r2SCAN predicts that HfTi2C2 (R-3m, #166) has a density of 7.53 g/cm³, an energy above competing phases of 71 meV/atom, a cohesive energy of 7.03 eV/atom and a states at Fermi level of 0.55 per eV per atom.
Ziman's formula (on r2SCAN's electron-phonon coupling, with PBEsol's spin-orbit correction) gives ReAl (P4/nmm, #129) a rise of the phonon-limited resistivity with temperature at 300 K in r2SCAN, with any correction for spin-orbit coupling of 0.378 % per K.
r2SCAN predicts that the (211) surface of YPd4As2 (P4_2/mnm, #136) has a work function of 4.5 eV.
r2SCAN predicts that Ce2FeO5 (Pnma) has a formation energy of -3.1 eV/atom.
r2SCAN+DMFT at 600 K with a fixed double counting, paramagnetic, with an assumed rate for phonons gives Pr2Co15Al2 (R-3m, #166) a resistivity at 600 K by DMFT of 86 μΩ cm.
DD-RSH-CAM with spin-orbit coupling gives Mg2HgZnSe4 (I-42m, #121) a computed band gap of 2.6 eV.
r2SCAN gives Y5Mo2O12 (C2/m, #12) a formation energy of -3.4 eV/atom.
r2SCAN+rVV10, from the optical spectrum predicts that In3Se (R-3m, #166) has a plasma energy of the free electrons of 5.85 eV.
DD-r2SCANH with spin-orbit coupling predicts that Li2Ga2GeS6 (Fdd2, #43) has a computed band gap of 4.4 eV. When Li2Ga2GeS6 (Fdd2) is measured, the band gap is 3.72 eV (orthorhombic, 80 K).
HSE06 gives CsCl3 (Pnma, #62) a volume of 37 Å³/atom.
r2SCAN+U predicts that Ba2V3O8(OH) (P2_1/m, #11) has a volume of 14 Å³/atom. Measurements on Ba2V3O8(OH) (P21/m) find a volume of 13.62 Å³/atom (293 K, diffraction).
r2SCAN gives CuInSnS4 (Imma) a shear modulus of 36 GPa and a Young's modulus of 93 GPa.